First-principles data

crystal  space group  system  method  remark  result  experiment
CaGe2  P63mc  +3% biaxial strain in the (0001) plane  PBE  -  electronic density of states near the Fermi level (within about 0.2 eV) 0.134 states/eV per atom; E$_{strain}$ 13.76 meV atom⁻¹; half-trace of the in-plane stress tensor (compression negative) 2.897 GPa  -
gamma-AgI  -  started as I-4m2  PBE+D3(BJ)  -  static dielectric constant κ 6.9  static permittivity = 10 (sphalerite)
Pb$_{3}$HfTi$_{2}$O$_{9}$  No. 65  at 8 GPa  mBJ  -  theoretical E$_{g}$ 2.81 eV  -
Au$_{7}$In$_{3}$Sn$_{2}$Bi$_{3}$  No. 156  -  PBE  -  heat of formation -0.07 eV/atom  -
CoFeNi6  Fm-3m  -  PBE  -  magnetization M 1.05 μB per atom  -
purple plague (AuAl$_{2}$)  No. 225  -  PBE  -  electronic density of states near the Fermi level (within about 0.2 eV) 0.306 states/eV per atom; average Fermi velocity 10.88 10⁵ m/s; G$_{VRH}$ 38.32 GPa; VRH-averaged elastic modulus E 102.5 GPa; C$_{11}$ 140.0 GPa; C$_{12}$ 87.72 GPa  -
Ba$_{2}$SnTiO$_{6}$  No. 123  -2% biaxial strain in the (001) plane  PBE  -  theoretical E$_{g}$^dir 2.103 eV  -
Sc2Pt8GaSb  R3m  at 12 GPa  PBE  -  electronic density of states near the Fermi level (within about 0.4 eV) 0.452 states/eV per atom  -
In$_{4}$Ga$_{3}$P$_{6}$As  No. 8  +2.25% shear strain between [010] and [100]  r2SCAN  -  theoretical E$_{g}$^dir 1.157 eV  -
thortveitite (Sc2Si2O7)  C2/m  -1% biaxial strain in the (001) plane  PBEsol  -  lattice constant a 6.421 Å; unit cell dimension b 8.417 Å; length of lattice vector c 4.744 Å; density 3.421 g/cc; mean nearest-neighbor separation 1.712 Å; minimum first-shell distance around Si 1.615 Å  Sc2Si2O7 (C2/m): a = 6.503, b = 8.498, c = 4.682 Å (structure refinement, on the paper's own axes); unstrained Sc2Si2O7 (C2/m): density = 3.39 g/cm³
Co$_{4}$SiGe$_{3}$  No. 146  +1% biaxial strain in the (0001) plane  HSE06  doubtful: the step to a band edge, which was taken from another method's bands, may not hold here  theoretical E$_{g}$ 0.00 eV  -
Ni2Pd4Ge2Si  Pm  -  PBE  -  heat of formation -0.48 eV/atom  -
CoCu$_{3}$  No. 65  +2% uniaxial strain along [100]  PBEsol  -  maximum distance from Cu to its first-shell neighbors 2.577 Å; average strain perpendicular to the loading direction -0.635 %  -
PbSiO$_{3}$  No. 221  -  PBEsol  -  bulk elastic modulus 219 GPa  PbSiO3 (P2/c): bulk modulus = 52 GPa (synchrotron X-ray diffraction in a diamond anvil cell with helium)
TeSe  P3221  +1.6% biaxial strain in the (0001) plane  r²SCAN+rVV10  -  softest optical mode frequency at q = 0 (negative if unstable) 46.24 cm⁻¹  -
PbAsO$_{3}$  No. 225  at 8 GPa  PBEsol  without LO-TO splitting  highest Γ-point phonon frequency 634 cm⁻¹  -
BaNi2AsSb  I4mm  -  r2SCAN  -  electronic density of states near the Fermi level (within about 0.2 eV) 0.654 states/eV per atom  -
4H-Au  No. 194  -  PBEsol  -  density 19.25 g/cc; mean nearest-neighbor separation 2.876 Å; lattice constant a 2.876 Å; length of lattice vector c 9.491 Å; ⟨d⟩ from the Au site to its 12 NNs 2.886 Å  Au (native gold, Fm-3m): density = 19.3 g/cm³
Ti2NbCo8Cu  Pmm2  -2% biaxial strain in the (001) plane  MACE-MPA-0 (machine-learned potential)  -  E$_{strain}$ 8.015 meV atom⁻¹; half-trace of the in-plane stress tensor (compression negative) -5.296 GPa  -
rock salt InN  No. 225  on the lattice of HfN  PBE  doubtful  C$_{11}$ 414.2 GPa; Hill-averaged Poisson ratio 0.281; longitudinal sound velocity v$_{l}$ (polycrystalline) 6.809 km/s  -
Ni2AuSn  P4/mmm  +3.6% biaxial strain in the (001) plane, other dimensions held  PBE  -  mean nearest-neighbor separation 2.766 Å; minimum first-shell distance around Au 2.766 Å; maximum distance from Au to its first-shell neighbors 3.029 Å  -
B2 YMg  -  -  PBE  -  bulk elastic modulus 41 GPa  bulk modulus = 42 GPa (Voigt average from measured stiffnesses)
Sn$_{2}$SSe$_{3}$  No. 6  +2.4% uniaxial strain along [001]  HSE06  doubtful: the k-points may have missed a band edge, or a crossing of bands  theoretical E$_{g}$^dir 1.530 eV  -
VFeSb  F-43m  -  MACE-MPA-0+D3(BJ) (machine-learned potential)  -  volume per atom 15.7 A^3/atom  -